With HSE06+D3, we obtain for WS2 (tungsten disulphide) in R3m an energy of formation of -0.91 eV/atom. When WS2 (P63/mmc) is measured, the formation enthalpy is -259.4 kJ/mol (thermochemical tables).
Calculations on Cs2Te3 in Cmc2_1 with HSEsol yield a calculated least direct gap of 1.29 eV, a calculated band gap with spin-orbit coupling of 1.12 eV, a density of 4.91 g/cm³ and an energy above competing phases of -28 meV/atom.
With r2SCAN+rVV10, we obtain for a (20-1)-oriented Zr2ON2 surface in C2/m an ionization energy of 6.17 eV.
With r²SCAN, we obtain for zinc-blende BP in F-43m a density of 2.97 g/cm³, an energy above competing phases of -294 meV/atom and a cohesive energy of 5.27 eV/atom. When it is measured, the density is 2.966 g/cm³ (diamond-like) and the cohesive energy is 984 kJ/mol (heats of formation).
Calculations on the (10-3) surface of Hg4In3 in P-1 with r²SCAN yield a surface energy of 0.28 J/m2.
With r²SCAN, we obtain for Zn3Sn2O7 in Cmc21 a shear modulus of 79 GPa and a Young's modulus of 208 GPa.
Calculations on MgSc2S3 in P-3m1 with r²SCAN yield a density of 3.29 g/cm³, an energy above competing phases of 23 meV/atom, a cohesive energy of 5.04 eV/atom and a states at Fermi level of 0.35 per eV per atom.
With r²SCAN, we obtain for Li4GaSbO6 in C2 an electronic permittivity by r2SCAN of 3.34.
With r2SCAN with independent particles and HSE06's gap, at long wavelengths, we obtain for monoclinic indium tantalate a long-wave birefringence by independent particles of 0.062 and a long-wave refractive index by independent particles of 2.06.
With r²SCAN, we obtain for Mn3PdS6 in R-3 a bulk modulus of 58 GPa.
With HSE06, we obtain for Pb3SnTe4 in R3m a calculated least direct gap of 0.40 eV.
With r2SCAN+U, with HSE06's ε∞, we obtain for NaCo2(SeO4)2(OH)·H2O in Cm a static permittivity of 8.5.
With r²SCAN, we obtain for Zr4BN3 in Pm-3m a spread of the superconducting gap over the Fermi surface in r2SCAN of 59 %, a coherence length without defects in r2SCAN of 120 nm, a London penetration depth without defects in r2SCAN of 46 nm, a product of λ and the phonons' mean square energy in r2SCAN of 1058 meV², a logarithmic mean energy of the phonons that couple in r2SCAN of 31.6 meV and a depairing current density without defects of 39 MA/cm².
Calculations on CdAl4As4Se in R3m with HSE06 yield a lattice thermal conductivity in its best direction at 300 K by the Boltzmann equation in HSE06 of 21.84 W/(m K).
With DD-r2SCANH with spin-orbit coupling, we obtain for ordered Ga1.5Al0.5O3 in P-1 an excess of the least direct gap over the band gap by DD-r2SCANH of 0.02 eV.
With r²SCAN, we obtain for a (100)-oriented HfMoAl surface in Amm2 a surface energy of 2.11 J/m2.